At the PBEsol, harmonic level, RbBiOSe (P4/nmm) shows a PBEsol frequency of the lowest zone-center optical mode (imaginary given as negative) of 44 cm⁻¹, a highest Γ-point phonon frequency without LO-TO splitting (PBEsol) of 616 cm⁻¹, a lowest phonon frequency at cell-doubling q-points (PBEsol, negative if imaginary) of 23 cm⁻¹, a PBEsol minimum phonon frequency ω_min (negative if imaginary, otherwise set to 0) of 0 cm⁻¹, a highest PBEsol phonon frequency of 627 cm⁻¹ and an average phonon frequency (PBEsol) of 139 cm⁻¹.

At the a learned potential, quasi-harmonic to first order, on a structure that the potential relaxed and DFT didn't level, Tl3BiTe3 (R3c) shows a direction-averaged linear CTE at room temperature (MLIP) of 19.9 ppm/K, a Grüneisen parameter γ at room temperature (MLIP) of 1.36, a (∂P/∂T)_V at room temperature from a machine-learned interatomic potential of 1.70 MPa/K, an a-axis CTE at room temperature (MLIP) of 22.8 ppm/K, an α_b (300 K, MLIP) of 22.8 ppm/K and a MLIP-predicted c-axis CTE at room temperature of 14.1 ppm/K.

At the DFT-PBEsol level, ReIrP (F-43m) (wavelength: 450, thickness: 10) shows a C* of 22, a solar absorptivity of a planar surface of 23 %, a T_vis (daylight, 10 nm thick film) of 33 %, a width of the energy window where the principal components of Re ε differ in sign of 0.00 eV and a difference in %R between polarizations (λ = 450 nm) of 0 points.

At the DFT (r2SCAN) level, NaMgBi (P63mc) shows an atomic volume of 27.9 Å3/atom.

According to r2SCAN+rVV10, Li3HgSe (P4/nmm) has a width of the energy window where the principal components of Re ε differ in sign of 0.52 eV, a C* of 12, a lightness in CIE L*a*b* colour space of 74, an a* (CIE 1976 L*a*b*) of -4, a CIE 1976 colour parameter b* of 12 and a minimum plasma energy over polarizations of 0.72 eV.

According to DFT-PBE, NaSrHg2Pb2 (P-6m2) has a ρ_calc of 8.47 g/cm^3, an energy relative to the most stable decomposition products of 25 meV per atom, a cohesive energy of 1.81 eV atom⁻¹ and a density of states at the Fermi energy of 0.43 per eV per atom.

According to DFT (r2SCAN), Y10Ge6C (P-31m) has an atomic volume of 23.8 Å3/atom.

According to DFT (r2SCAN), KHgSb (P63/mmc) has a calculated electronic band gap of 0.00 eV. As measured, KHgSb (P63/mmc) has a band gap of 0.2 eV (roughly, an indirect gap, at 10 K, by angle-resolved photoemission, on a single crystal).

At the DFT (r2SCAN) level, Na2Cd11 (Pm-3) shows a ρ_calc of 7.20 g/cm^3, an energy relative to the most stable decomposition products of -3 meV per atom, a cohesive energy of 1.17 eV atom⁻¹ and a density of states at the Fermi energy of 0.28 per eV per atom.

At the r2SCAN+rVV10 level, SrSnP2S6 (P21) shows a magnetic moment of 0.00 μB/atom.

At the r2SCAN+rVV10 level, RbTaO2Cl2 (P4/mmm) (gap: HSE06, wavelength: 589, thickness: 500) shows a calculated Kane energy parameter of the lowest vertical band-to-band transition of 0.00 eV.

According to r2SCAN, from the optical spectrum, BaGa3Sn (I4mm) has a ħω_p (Drude) of 4.80 eV.

According to G0W0 with the Wannier-Mott model (from r2SCAN), β-GaS (remark: estimated for the indirect exciton, with the direct one at 3.18 eV, and with the binding by the Wannier-Mott model) has a calculated optical gap E_opt from G_0W_0 plus the Bethe-Salpeter equation of 2.96 eV. When it is measured, the band gap is 2.5 eV.

At the r2SCAN+rVV10 level, K2Ga2As2O7 (R-3m) shows a ρ_calc of 3.54 g/cm^3, an energy relative to the most stable decomposition products of 27 meV per atom and a cohesive energy of 4.46 eV atom⁻¹.

According to DFT-PBE, LaSb3 (Pm-3m) has a magnetic moment of 0.00 μB/atom.

At the HSE06, on the structure from r2SCAN+rVV10, of the electrons alone, at long wavelengths level, cryolite (Na3AlF6) shows a HSE06 refractive index of 1.347 and a HSE06 birefringence of 0.001. Experiment gives it a refractive index of 1.35 (at 5000 nm) and a size of the birefringence of 0.001 (cryolite, monoclinic, at 589 nm, maximum birefringence).

According to G0W0 with spin-orbit coupling, K2SiTe3 (P-1) has a calculated electronic band gap of 2.63 eV.

At the r2SCAN+U level, Ba2MoO5 (P4mm) shows a ρ_calc of 5.26 g/cm^3.

According to r2SCANh, Zn2Mo3O8 (P63mc) has an atomic volume of 10.9 Å3/atom. Measurements on it find a volume of 11.06 Å³/atom (293 K, diffraction).

At the DFT-PBEsol level, Pd3In4 (P4/mmm) shows an electrical resistivity at 300 K of 12.7 μΩ·cm.

According to DFT (r2SCAN), La10Dy2Al3Sn (Pmm2) has a ΔE_f of -0.32 eV atom⁻¹.

At the DFT (r2SCAN) level, NiIrBe2 (Fm-3m) shows an atomic volume of 9.8 Å3/atom.

According to DFT (r2SCAN), Ba3Zn2As2O2 (C2/m) has a calculated Kane energy parameter of the lowest vertical band-to-band transition of 0.00 eV and a calculated optical absorption edge minus bandgap of 0.26 eV.

At the DFT (r2SCAN) level, Na2Pb2O3 (I213) shows a hole effective mass in the heaviest direction of 0.23 mₑ, a separation ΔE between the top valence band and the next lower band at the hole band edge of 2.10 eV, a closest approach in energy of the next band to the lowest conduction band in the vicinity of the CBM of 0.59 eV, a minimum VB1–VB2 splitting over states near the VBM of 1.91 eV, a magnitude of the exchange splitting of the conduction band edge of 0.00 eV and an absolute VBM offset between spin channels of 0.00 eV.

At the DFT (r2SCAN) level, SrPtIn2 (Cmcm) shows a ρ_calc of 8.66 g/cm^3, an energy relative to the most stable decomposition products of -33 meV per atom, a cohesive energy of 3.87 eV atom⁻¹ and a density of states at the Fermi energy of 0.41 per eV per atom.

At the anisotropic Eliashberg theory in PBEsol level, LiY2Ga (Fm-3m) shows a T_c obtained by solving the anisotropic Eliashberg equations of 0.0 K.

At the hybrid DFT (HSE06) level, Be2PdS3 (P42/mmc) shows a ΔE_f of -0.97 eV atom⁻¹.

According to HSE06+D3, Ba6Sb3Te2F11 (P3m1) has a calculated electronic band gap of 0.48 eV.

According to a calculation of masses (PBEsol's bands fitted to HSE06's, with spin-orbit coupling), TlInI2 (Amm2) (carriers: electrons) has a minimum eigenvalue of the electron effective mass tensor at the HSE06 level of 0.18 mₑ, a m*_DOS,e (HSE06) of 0.25 mₑ, an assured electron density-of-states effective mass (HSE06) of 0.25 mₑ, a smallest HSE06-calculated vertical energy difference between the electron band and the next band near the CB edge of 0.75 eV and a limited density-of-states mass m_d for electrons with the HSE06 hybrid functional of 0.25 mₑ.

At the DFT-PBEsol level, InWO3 (Pm-3m) (wavelength: 633, thickness: 10) shows a CIE 1976 colour parameter b* of 11, a C* of 14, a solar absorptivity of a planar surface of 54 %, a T_vis (daylight, 10 nm thick film) of 60 %, a width of the energy window where the principal components of Re ε differ in sign of 0.00 eV and a difference in %R between polarizations (λ = 633 nm) of 0 points.

At the PBEsol, at 300 K with vibrations level, ε-ZrH2 shows a PBEsol volume at room temperature including vibrational effects of 9.18 Å3/atom. Experiment gives it a volume of 9.13 Å³/atom (diffraction).

According to DFT-PBEsol, Pd2PtH2 (C2221) has a ρ_calc of 13.25 g/cm^3 and a density of states at the Fermi energy of 0.281 per eV per atom.